DFT results

* YCo3B2 (space group P6/mmm): DFT-r2SCAN highest magnetic moment on any atom 0.62 μB, saturation magnetization 0.00 T, Fermi-level spin polarization magnitude 0.0 %, energy change from FM to the most stable non-FM ordering -16 meV per magnetic atom
* Cs3NiSiO5 (space group P21/m): r²SCAN+U (remark: the magnetic order is undecided) highest magnetic moment on any atom 0.83 μB, saturation magnetization 0.05 T, energy change from FM to the most stable non-FM ordering 0.0 meV per magnetic atom
* orthorhombic perovskite YbCrO₃: DFT-r2SCAN highest magnetic moment on any atom 2.24 μB, saturation magnetization 0.00 T, energy change from FM to the most stable non-FM ordering -39 meV per magnetic atom; vs experiment: ordered moment = 2.8 μB (orthorhombic perovskite, for Cr, neutron diffraction)
* O2 Se1 (space group P2₁/m): r²SCAN+rVV10 highest magnetic moment on any atom 0.17 μB, saturation magnetization 0.02 T, Fermi-level spin polarization magnitude 38 %, energy change from FM to the most stable non-FM ordering 9.8 meV per magnetic atom
* infinite-layer SrCuO₂: DFT-r2SCAN highest magnetic moment on any atom 0.46 μB, saturation magnetization 0.00 T, energy change from FM to the most stable non-FM ordering -30 meV per magnetic atom
* A15 V₃Pd (space group Pm3̄n): DFT-PBE highest magnetic moment on any atom 0.16 μB, saturation magnetization 0.00 T, Fermi-level spin polarization magnitude 0.0 %, energy change from FM to the most stable non-FM ordering -1 meV per magnetic atom
* Gd3 N1 O1 Se2 (space group C2/m): DFT-r2SCAN highest magnetic moment on any atom 6.86 μB, saturation magnetization 0.00 T, energy change from FM to the most stable non-FM ordering -6 meV per magnetic atom
* tetragonal perovskite CaMnO₃: DFT-r2SCAN highest magnetic moment on any atom 2.40 μB, saturation magnetization 0.00 T, energy change from FM to the most stable non-FM ordering -57 meV per magnetic atom; vs experiment: CaMnO3 (perovskite, Pnma): ordered moment = 2.6 μB (for Mn, neutron diffraction)
* Cr1 Fe3 O6 (space group R3): DFT-r2SCAN highest magnetic moment on any atom 3.75 μB, saturation magnetization 0.24 T, energy change from FM to the most stable non-FM ordering -300 meV per magnetic atom
* FeSeI (space group P21/c): r²SCAN+rVV10 highest magnetic moment on any atom 3.42 μB, saturation magnetization 0.00 T, energy change from FM to the most stable non-FM ordering -356.8 meV per magnetic atom
* Ge1 Sc1 Ti1 (space group P4/nmm): DFT-r2SCAN highest magnetic moment on any atom 0.67 μB, saturation magnetization 0.11 T, Fermi-level spin polarization magnitude 33 %
* Ag1 Ni1 O2 (space group C2/m): DFT-r2SCAN highest magnetic moment on any atom 1.43 μB, saturation magnetization 0.26 T, Fermi-level spin polarization magnitude 100 %, energy change from FM to the most stable non-FM ordering 5 meV per magnetic atom; vs experiment: Ag1 Ni1 O2 (2H hexagonal, charge-ordered sqrt3 x sqrt3 cell, P6322): ordered moment = 1.522 μB (for Ni, 4 K, neutron powder diffraction)